## Ta2NbC3 (P-3m1), tungsten-for-niobium substitution (WNb), 1 in 4
DFT (PBE) results
density of states within about 0.4 eV of the Fermi energy: 0.329 states/eV per atom

## Mo2TeS3 (Cm)
DFT-LDA results
hole eff. mass (directional harmonic avg.): 0.882 m_0

## SnGe (C2/m), (100) surface, 16.1 Å film
DFT (PBEsol) results
surface formation energy: 0.54 J m⁻²

## LaYGeI2 (R3m)
DFT (PBEsol) results
remark: doubtful: the gap is so narrow that the bands may be crossed or inverted
calculated Eg: 0.06 eV

## Mn3AgN (C222)
r2SCAN meta-GGA results
density of states within about 0.4 eV of the Fermi energy: 0.504 states/eV per atom
maximum site-projected spin moment: 3.053 μB
measured: Mn3AgN (Pm-3m): ordered moment = 3.1 μB (for Mn)

## GaAlSb2 (Cm)
DFT (PBE) results
cell volume per atom: 30.1 Å^3/atom

## GaP, (110)-oriented film, about 8 Å thick
DFT (PBEsol) results
E_vac − E_CBM: 4.24 eV

## SnSe2 (P6222), (11-20)-oriented surface, 10.0 Å film
DFT (PBE) results
work function φ: 5.14 eV
measured: SnSe2 (1T (CdI2-type), P-3m1): work function = 5.35 eV (film, (001) face, UPS)